TiCo3Ga2 (P4/mmm) by r2SCAN → DOS at the Fermi level 0.29 per eV per atom
Ba2WN3 (barium tungsten nitride) (P-1) by r²SCAN shifted to the HSE06 gap → n(589 nm) at 24° from the a axis 2.54, index of refraction at 589 nm for light polarized almost perpendicular to the ac-plane 2.76, refractive index at 589 nm at 47° to the c axis 3.00
Cu-Au-Al compound Cu5Au2Al2 (C2/m) by r2SCAN → electric field gradient (EFG) V_zz at aluminum nuclei 2.02 ×10²¹ V/m², EFG asymmetry parameter η at the Al site 0.56, Al quadrupolar coupling magnitude 7.14 MHz, frequency of the uppermost Al NQR line 2.03 MHz
orthorhombic dimanganese boride by r2SCAN → volume 9 Å³/atom [observed: Mn2B (I4/mcm): volume 9.29 Å³/atom (diffraction)]
K2PbCu(NO2)6 (Fmmm) by r²SCAN+U → calculated lowest direct bandgap 0.87 eV, calculated electronic band gap E_g with SOC included 0.85 eV
Rb2CuBr7 (rubidium copper bromide) (I4/mmm) by r²SCAN+rVV10 shifted to the HSE06 gap → ordinary refractive index at 589 nm 0.95, RI at 589 nm (along c) 3.12
CsFe(CO3)2 (R-3) by r²SCAN+U shifted to the HSE06 gap → absorption threshold for vertical transitions at α = 1 μm⁻¹ 3.61 eV, calculated onset energy in excess of the band gap E_g 0.09 eV, absorption threshold for vertical transitions at α = 10 μm⁻¹ 3.73 eV, linear absorption coefficient (direct transitions, 589 nm) 0.00 per μm, maximum theoretical PV efficiency for a 0.5-micrometer-thick absorber (direct absorption only) 0.8 %
PdPtAg (P3m1) by r2SCAN → avg. Bader vol. (Pd) 15.2 Å³, avg. Bader vol. (Pt) 16.8 Å³, avg. Bader vol. (Ag) 14.9 Å³